{"formula": "Cd₅Se₃Te₂", "sg": "I-4m2", "xc": "HISS", "computed min. direct gap [eV]": 1.651, "lab value": "CdSe0.6Te0.4 (hexagonal, P63mc): band gap 1.55 eV (film, optical absorption)"}
{"formula": "Li₂S₄SiZn", "sg": "I-4", "case": "(100) face, 8.3 Å thick film", "xc": "HISS", "computed min. direct gap [eV]": 4.727}